Calculated properties

RaZrS₃ (space group Pm3̄m) / G0W0@r²SCAN / lowest direct QP gap from one-shot GW starting from r2SCAN 1.93 eV / energy difference between the lowest direct and fundamental quasiparticle gaps (G₀W₀, r²SCAN starting point) 0.36 eV
TiCoRuGe (space group F4̄3m) / r2SCAN / net spin moment 0.0 μ_B/atom
rock-salt EuSe / r²SCAN+U, with Eu²⁺ and U = 5 eV / r2SCAN+U energy of the lowest unoccupied 4f state 9.6 eV / position of the highest occupied 4f level (r2SCAN+U) -0.7 eV
EuNi₄B (space group P6/mmm) / r2SCAN / average volume per atom 13 Å³/atom
Rh₂VGe (space group I4/mmm) / r2SCAN / modulus of rigidity (G) 88 GPa / elastic modulus 233 GPa
TlAuCl₂ (space group I4/mcm) / r²SCAN+rVV10 / ΔHf -0.8 eV atom⁻¹
FeB-type MnB, transition: Curie / PBE disordered spins, mean field / Curie temperature TC in the mean-field approximation from the spin-disordered state 781 K
CsCuO₂ (space group Cmcm) / PBE / average volume per atom 23 Å³/atom; vs experiment: volume = 21.59 Å³/atom (diffraction)